zinkosite (ZnSO4): theory against experiment

### Density
| source | value | notes |
|---|---|---|
| measured | 3.8 g/cm³ | - |
| measured | 3.883 g/cm³ | zinkosite, 298 K |
| r2SCAN+rVV10 | 3.98 g/cm³ | calculated |
| DFT-PBE | 3.721 g/cm³ | calculated |
| hybrid DFT (HSE06) | 3.83 g/cm³ | calculated |
| HSEsol | 3.98 g/cm³ | calculated |
| DFT (r2SCAN) | 3.91 g/cm³ | calculated |
| DFT-PBEsol | 3.911 g/cm³ | calculated |

### Volume
| source | value | notes |
|---|---|---|
| measured | 11.48 Å³/atom | diffraction |
| measured | 11.55 Å³/atom | diffraction |
| hybrid DFT (HSE06) | 11.67 Å³/atom | calculated |
| r2SCAN+rVV10 | 11.22 Å³/atom | calculated |
| HSEsol | 11.24 Å³/atom | calculated |
| PET-MAD-S 1.6 (machine-learned potential) | 11.42 Å³/atom | calculated |
| DFT-PBEsol | 11.42 Å³/atom | calculated |
| DFT-PBE | 12.01 Å³/atom | calculated |
| DFT (r2SCAN) | 11.42 Å³/atom | calculated |
| MACE-MPA-0 (machine-learned potential) | 12.12 Å³/atom | calculated |
| BLYP | 12.14 Å³/atom | calculated |
| AFQMC on the volume (with the RPA's size correction and r2SCAN's curve) | 11.42 Å³/atom | calculated |
| PET-OMAD-S+D3(BJ) (machine-learned potential) | 11.18 Å³/atom | calculated |

### Cohesive energy
| source | value | notes |
|---|---|---|
| measured | 2389 kJ/mol, or 4.1267 eV per atom | enthalpy of atomisation at 298.15 K |
| DFT (r2SCAN) | 4.2 eV/atom | calculated |
| r2SCAN+rVV10 | 4.31 eV/atom | calculated |

### Formation energy
| source | value | notes |
|---|---|---|
| measured | -982.8 kJ/mol, or -1.698 eV/atom | formation enthalpy, orthorhombic, 298 K |
| measured | -978.55 kJ/mol, or -1.6903 eV/atom | formation enthalpy, 298 K |
| DFT-PBE | -1.404 eV/atom | calculated |
| HSEsol | -1.597 eV/atom | calculated |
| DFT-PBEsol | -1.519 eV/atom | calculated |
| DFT (r2SCAN) | -1.566 eV/atom | calculated |
| r2SCAN+rVV10 | -1.614 eV/atom | calculated |
| MACE-MPA-0 (machine-learned potential) | -1.579 eV/atom | calculated |
| hybrid DFT (HSE06) | -1.505 eV/atom | calculated |